Within DFT (r2SCAN), a sheet of SnSSe (remark: doubtful) is found to have an electron affinity of 5.36 eV.
HfWO₄ (No. 7) ((010) plane strained biaxially by -1.6%) was studied in DFT (PBE), where its theoretical bandgap energy equals 0.00 eV.
Within DFT (PBEsol), LaS (No. 225) (with the lattice vectors of LaSe) is found to have a mean NN distance of 3.010 angstrom and a S-site bond length averaged over the 6 nearest neighbours of 3.010 angstrom.
Ga₄GeO₈ (No. 12) (with the lattice vectors of In₄GeO₈) was studied in DFT (PBE), where its mean NN distance equals 1.935 angstrom and its average distance from the Ga site to its first coordination shell equals 2.137 angstrom.
TaV₂ Laves phase (No. 227) was studied in DFT (PBE), where its lowest zone-centre optic mode frequency (negative when imaginary) equals 149.0 cm-1.
Ta₂NbMo₂C₅ (No. 139) ((001) plane strained biaxially by -3%) was studied in DFT (PBE), where its cell volume per atom equals 10.4 Å^3/atom.
Within GW (G0W0 from LDA), ordered W₀.₅Mo₀.₅S₂ (No. 187) ((0001)-plane biaxial strain: +1.5%, cell clamped out of plane) is found to have a theoretical bandgap energy of 1.18 eV. In the lab, unstrained W0.5Mo0.5S2 (alloy, P63/mmc) shows a band gap of 1.4 eV (photoluminescence at ambient conditions).
KNbO₃ (No. 38) was studied in PBE+D2, where its relative permittivity ε_r (electronic contribution, averaged over directions) equals 5.125. Measurements on KNbO3 (Amm2) find an electronic permittivity of 4.5 (single crystal, at 1060 nm, square of refractive index at 1.06 um).
Within DFT (PBE), cinnabar-type HgTe ((0001) plane strained biaxially by +1%) (remark: without LO-TO splitting) is found to have a highest optical phonon frequency at Γ of 170 cm-1. When HgTe (zinc blende, F-43m) is measured, the highest zone-centre phonon is 116 cm⁻¹ (film, 1.5 K, resonant Raman scattering).
GaSbBr (P-3m1) (on the lattice of GaSbI) was studied in DFT (LDA), where its density of states N(E) averaged over approximately E_F ± 0.2 eV equals 0.456 states/eV per atom.
AgTlSe (No. 62) was studied in DFT (r2SCAN), where its modulus of rigidity (Hill average) equals 13.17 GPa, its isotropic Young's modulus in the Voigt–Reuss–Hill (VRH) scheme equals 36.00 GPa, its Poisson's ratio (Voigt–Reuss–Hill average) equals 0.367, its longitudinal wave velocity of the polycrystalline aggregate equals 2.677 km s⁻¹ and its isotropic aggregate V_S equals 1.227 km s⁻¹.
Within DFT (LDA), MnZnBr₄ (No. 10) (remark: doubtful) is found to have a directional harmonic mean hole mass ⟨1/m_h*⟩⁻¹ of 1.147 m₀.
ordered Hf₀.₅Zr₀.₅S₂ (No. 10) (+6.75% shear, axes [010] and [100]) was studied in PBE+D3(BJ) (remark: doubtful), where its static dielectric constant ε_0 equals 34.2.
Within r2SCAN+D3(BJ), PbSi₃C₄ (No. 25) is found to have a cell volume per atom of 11.8 Å^3/atom.
Mg6ZnS7 (R-3m) (+1.5% uniaxial strain along [0001]) was studied in MACE-MPA-0 (machine-learned potential), where its ΔE vs. the undeformed cell equals 1.529 meV per atom and its uniaxial stress σ (positive in tension) equals 1.859 GPa.
cubic ScN (uniaxial strain ε = +1% along [001]) was studied in DFT (PBE), where its ΔE vs. the undeformed cell equals 1.069 meV per atom and its uniaxial stress σ (positive in tension) equals 3.283 GPa.